Calculated properties

compound & symmetry & system & measured & theory & remark & result \\
\hline
InGaP$_2$ & Cmmm & pressure: 1.5 GPa & - & PBEsol & doubtful & mean electronic relative permittivity 10.10; long-wavelength refractive index (mean over directions) 3.178 \\
CoSnO2 & P63/mmc & on the lattice of CrSnO2 & - & PBEsol & without LO-TO splitting & highest zone-center phonon frequency 509 cm⁻¹ \\
Au$_3$PSSe$_3$ & Cm & - & - & TASK & doubtful: the gap is so narrow that the bands may be inverted & hole mass (harmonic mean over directions) 0.426 m_e \\
Na$_2$TeI$_6$ & P$\bar{3}$1m & - & - & optB88-vdW & - & hole mass (harmonic mean over directions) 1.042 m_e \\
HfIrRhNi & Pmmm & - & - & PBEsol & - & density of states within about 0.2 eV of the Fermi level 0.886 states/eV per atom; mean Fermi velocity 3.532 10⁵ m/s; shear modulus (Hill average) 123.0 GPa; Young's modulus (Hill average) 316.7 GPa; Drude plasma energy (mean over directions) 5.175 eV; resistivity times mean free path, ρλ (mean over directions) 8.315 10⁻¹⁶ Ω m² \\
NaZnAsO$_4$ (sodium zinc arsenate) & I$\bar{4}$ & +2% strain applied along the [100] axis & - & LDA & - & energy relative to the unstrained cell 0.669 meV/atom; uniaxial stress, positive in tension 0.781 GPa \\
PtCuAg$_2$ & P4mm & - & - & MACE-MPA-0 (machine-learned potential) & - & volume 15.9 Å³ per atom \\
hcp aluminium & - & -1.6% strain applied along the [0001] axis & unstrained Al (Fm-3m): volume = 16.60 Å³/atom (diffraction) & MS2 & - & volume 16.3 Å³ per atom \\
Mo$_3$Ir$_2$Cu$_3$ & Amm2 & - & - & r²SCAN & - & theoretical band gap 0.00 eV \\
Sc$_2$CdO$_4$ & R3m & - & - & PBEsol & - & shear modulus (Hill average) 34.83 GPa; Young's modulus (Hill average) 97.07 GPa; elastic constant C11 220.2 GPa; elastic constant C12 142.4 GPa; elastic constant C13 101.3 GPa \\
In2Ga3P4Sb & Cm & - & - & r²SCAN+SOC & doubtful: it includes the strain energy of another functional's geometry & energy of mixing from In5P4Sb and Ga5P4Sb in the Cm structure 8.871 meV/atom \\
MgZn2O3 & P3m1 & at 15 GPa & - & rigid-ion Morse (force field) & - & volume 10.8 Å³ per atom \\
SnGe$_2$SiO$_8$ & Immm & - & - & PET-OMAD-S (machine-learned potential) & - & volume 9.7 Å³ per atom \\
Zn$_2$Ga$_2$O$_5$ & R3m & - & - & r²SCAN & - & formation energy -1.84 eV per atom \\
Rb2LiSbCl6 & Fm-3m & - & - & GW (G0W0@r²SCAN) & - & theoretical smallest direct gap 5.311 eV \\
PtSi (platinum monosilicide) & Pm$\bar{3}$m & - & PtSi (Pnma): volume = 14.95 Å³/atom (diffraction) & HSE06 & - & volume 14.2 Å³ per atom \\
Ta$_4$Te$_5$Se$_3$ & Cm & - & - & r²SCAN & - & density of states within about 0.4 eV of the Fermi level 0.510 states/eV per atom \\
ZnPb$_3$Te$_4$ & R3m & - & - & HSE06 & - & volume 41.5 Å³ per atom \\
SnGe$_7$Pb$_4$ & P3m1 & - & - & WC & doubtful & density of states within about 0.4 eV of the Fermi level 0.264 states/eV per atom \\
Cd4SrO5 & I4/m & - & - & PBEsol & - & lowest optical phonon at the zone centre (negative if imaginary) 106.4 cm⁻¹ \\
In$_3$N$_2$P & P3m1 & +2% strain applied along the [11$\bar{2}$0] axis & - & HISS & - & volume 18.2 Å³ per atom \\
ZnN6 & P21/c & - & - & rVV10 & without LO-TO splitting & highest zone-center phonon frequency 2179 cm⁻¹ \\
Ga3Al3B2Sb8 & R3m & - & - & PBEsol+D3(BJ) & doubtful: it includes the strain energy of another functional's geometry & formation energy 0.17 eV per atom \\
In7P2Sb5 & R3m & - & - & PET-MAD-S 1.6+D3(BJ) (machine-learned potential) & - & elastic constant C44 19.18 GPa; Poisson's ratio (Hill average) 0.307; Vickers hardness (empirical estimate) 3.282 GPa; longitudinal speed of sound in a polycrystal 3.758 km/s; transverse speed of sound in a polycrystal 1.984 km/s; elastic Debye temperature 208.7 K \\